rev-vdW-DF2 run on zinc blende gallium(III) phosphide (remark: without LO-TO splitting) finished: highest-frequency Γ mode without LO–TO splitting = 349 1/cm; vs experiment: highest zone-centre phonon 367 cm⁻¹ (zinc blende, Raman spectroscopy)
vdW-DF2 run on tetragonal barium molybdate (remark: without LO-TO splitting) finished: highest-frequency Γ mode without LO–TO splitting = 839 1/cm; vs experiment: highest zone-centre phonon 892 cm⁻¹ (spontaneous Raman)
PBE+D3 run on orthorhombic palladium diselenide (remark: without LO-TO splitting) finished: highest-frequency Γ mode without LO–TO splitting = 210 1/cm; vs experiment: highest zone-centre phonon 271.5 cm⁻¹ (orthorhombic puckered pentagonal layered, 300 K, Raman)
HSE06 run on cubic spinel cadmium chromite (remark: without LO-TO splitting) finished: highest-frequency Γ mode without LO–TO splitting = 704 1/cm; vs experiment: highest zone-centre phonon 647 cm⁻¹ (cubic spinel, single crystal, 290 K, Raman scattering)
SCAN run on sulvanite (Cu₃VS₄) (remark: without LO-TO splitting) finished: highest-frequency Γ mode without LO–TO splitting = 455 1/cm
AM05 run on magnesia [Fm3̄m, no. 225] (remark: without LO-TO splitting) finished: highest-frequency Γ mode without LO–TO splitting = 381 1/cm; vs experiment: highest zone-centre phonon 396 cm⁻¹ (rocksalt, single crystal, 300 K, infrared spectroscopic ellipsometry)
PET-MAD, harmonic, on a structure that the potential relaxed and DFT didn't run on antimony selenoiodide [Pnma, no. 62] (remark: without LO-TO splitting) finished: highest-frequency Γ mode without LO–TO splitting = 213 1/cm; vs experiment: SbSeI (Pnma): highest zone-centre phonon 206 cm⁻¹ (film, Raman scattering)
SCAN run on zinc blende ZnSe [F4̄3m, no. 216] (remark: without LO-TO splitting) finished: highest-frequency Γ mode without LO–TO splitting = 207 1/cm; vs experiment: highest zone-centre phonon 207 cm⁻¹ (zincblende, Raman scattering)
vdW-DF-cx run on Ti₂InC MAX phase (remark: without LO-TO splitting) finished: highest-frequency Γ mode without LO–TO splitting = 646 1/cm
PET-OMAD, harmonic, on a structure that the potential relaxed and DFT didn't run on TiS3 [P21/m] (remark: without LO-TO splitting) finished: highest-frequency Γ mode without LO–TO splitting = 531 1/cm; vs experiment: highest zone-centre phonon 556 cm⁻¹ (monoclinic, 300 K, Raman spectroscopy)
vdW-DF-cx run on skutterudite cobalt triarsenide [Im3̄, no. 204] (remark: without LO-TO splitting) finished: highest-frequency Γ mode without LO–TO splitting = 322 1/cm
r²SCAN+D3 run on cadmium(II) oxide [Fm3̄m, no. 225] (remark: without LO-TO splitting) finished: highest-frequency Γ mode without LO–TO splitting = 274 1/cm; vs experiment: highest zone-centre phonon 262 cm⁻¹ (rocksalt, infrared measurements)